Computed values

According to r²SCAN+U+rVV10, Rb2MnCl4 (rubidium manganese chloride) [I4/mmm] has a maximum local moment m_max of 4.45 Bohr magnetons, a volume magnetization μ0M of 0.00 T and an energy by which FM order is favored over the best competing order of -33 meV per magnetic atom. As measured, it has an ordered moment of 4.4 μB (tetragonal, for Mn, 4.2 K).
According to r2SCAN, LiMn2H4 [Fd-3m] has a maximum local moment m_max of 2.22 Bohr magnetons, a volume magnetization μ0M of 1.14 T, a Fermi-level spin polarization magnitude of 5 % and an energy by which FM order is favored over the best competing order of 29.4 meV per magnetic atom.
According to r2SCAN, TlCuMn3Se4 [Cmme] has a maximum local moment m_max of 4.07 Bohr magnetons, a volume magnetization μ0M of 0.00 T and an energy by which FM order is favored over the best competing order of -348 meV per magnetic atom.
At the r2SCAN level, FeCo5Ge6 (iron cobalt germanide) [Cmmm] shows a maximum local moment m_max of 2.44 Bohr magnetons, a volume magnetization μ0M of 0.25 T, a Fermi-level spin polarization magnitude of 14 % and an energy by which FM order is favored over the best competing order of 18 meV per magnetic atom.
At the r²SCAN+U level, Fe2VO4 (iron vanadium oxide) [Cm] (remark: the magnetic order is undecided) shows a maximum local moment m_max of 3.71 Bohr magnetons, a volume magnetization μ0M of 0.31 T and an energy by which FM order is favored over the best competing order of -75 meV per magnetic atom. In experiments on Fe2VO4 (spinel, Fd-3m), the saturation moment per atom is 0.109 μB (4.2 K).
At the HSE06 level, Nd2FeAlO6 (neodymium iron aluminum oxide) [P21/c] (remark: 4f moments left out) shows a maximum local moment m_max of 4.03 Bohr magnetons, a volume magnetization μ0M of 0.00 T and an energy by which FM order is favored over the best competing order of -8 meV per magnetic atom.
According to r²SCAN+U, Y2FeMoO7 (yttrium iron molybdenum oxide) [Imma] (remark: the magnetic order is undecided) has a maximum local moment m_max of 3.98 Bohr magnetons, a volume magnetization μ0M of 0.09 T and an energy by which FM order is favored over the best competing order of -55 meV per magnetic atom.
According to r²SCAN+U, MnAuF6 (manganese gold fluoride) [P-1] has a maximum local moment m_max of 3.17 Bohr magnetons, a volume magnetization μ0M of 0.00 T and an energy by which FM order is favored over the best competing order of -6 meV per magnetic atom.
At the r²SCAN+U+rVV10 level, NiPO2F3 [Cc] shows a maximum local moment m_max of 1.70 Bohr magnetons, a volume magnetization μ0M of 0.00 T and an energy by which FM order is favored over the best competing order of -4 meV per magnetic atom.
At the r2SCAN level, ThCr2Si2-type TlCo2S2 shows a maximum local moment m_max of 2.17 Bohr magnetons, a volume magnetization μ0M of 0.00 T, a Fermi-level spin polarization magnitude of 0.0 % and an energy by which FM order is favored over the best competing order of -7.7 meV per magnetic atom. When it is measured, the ordered moment is 0.82 μB (for Co, saturated moment per Co) and the net moment is 0.328 μB/atom (from the saturation magnetisation).
According to PBE, LiEuP (lithium europium phosphide) [P63/mmc] has a maximum local moment m_max of 6.78 Bohr magnetons, a volume magnetization μ0M of 1.34 T, a Fermi-level spin polarization magnitude of 100 % and an energy by which FM order is favored over the best competing order of 25 meV per magnetic atom.
At the r²SCAN+rVV10 level, CaCrHO2 [P42/mnm] shows a maximum local moment m_max of 2.17 Bohr magnetons, a volume magnetization μ0M of 0.00 T and an energy by which FM order is favored over the best competing order of -124 meV per magnetic atom.